Simulation summary

When ordered Ge0.125Si0.875 (P-4m2) is calculated with PET-OMat-S (machine-learned potential), the bulk elastic modulus is 84 GPa.

When La2FeTiO6 (P4/mmm) is calculated with CHGNet 0.3.0 (machine-learned potential), the bulk elastic modulus is 164 GPa.

When ScAlO3 (scandium aluminate) (R3c) is calculated with GGA-PBEsol, the bulk elastic modulus is 189 GPa. Experimentally, ScAlO3 (Pnma) has a bulk modulus of 218 GPa (isothermal equation of state from diffraction to 5.2 GPa).

We ran GGA-PBEsol on Ga2O3 (R-3) (on the lattice of Al2O3) and found that its bulk elastic modulus is 300 GPa. As measured, unstrained Ga2O3 (β, C2/m) has a bulk modulus of 202 GPa.

When GeC (germanium carbide) (R-3m) is calculated with GFN1-xTB (tight binding), the bulk elastic modulus is 146 GPa.

When 2H-tungsten ditelluride is calculated with DFT-LDA, the bulk elastic modulus is 56 GPa.

When InGa3Al2N6 (P3m1) is calculated with PET-OMAD-S (machine-learned potential), the bulk elastic modulus is 173 GPa.

When ordered GaTe0.5Se0.25S0.25 (P3m1) is calculated with SevenNet-l3i5+D3(BJ) (machine-learned potential), the bulk elastic modulus is 26 GPa.

When cubic perovskite CaSnO3 (Pm-3m) is calculated with GGA-PBE, the bulk elastic modulus is 148 GPa. In experiments on CaSnO3 (Pnma), the bulk modulus is 163 GPa (high-pressure diffraction).

When TiHfCN (P4/mmm) is calculated with GGA-PBE, the bulk elastic modulus is 257 GPa.

When ZrN (zirconium nitride) (Fm-3m) (on the lattice of TiN) is calculated with PET-MAD-S 1.6 (machine-learned potential), the bulk elastic modulus is 636 GPa. In experiments on unstrained ZrN (cubic rocksalt, Fm-3m), the bulk modulus is 249 GPa.

When Fe3CoNi3 (Cm) is calculated with EAM (force field), the bulk elastic modulus is 146 GPa.

We ran PET-MAD-S 1.6+D3(BJ) (machine-learned potential) on ordered Mg0.25Cd0.25Zn0.5Te (Pm) and found that its bulk elastic modulus is 43 GPa.

We ran SevenNet-l3i5 (machine-learned potential) on VGeO4 (Cmmm) and found that its bulk elastic modulus is 238 GPa.

We ran PET-OMAD-S (machine-learned potential) on MgAgAs-type LuAuSn and found that its bulk elastic modulus is 91 GPa.

When Au2ZnSnTe4 (I-42m) is calculated with MACE-MPA-0 (machine-learned potential), the bulk elastic modulus is 40 GPa.